Computed values

Crystal  Space group  Functional  Calculated energy band gap [eV]  experiment
zinc-blende indium arsenide  #216  LDA  0.00  band gap = 0.36 eV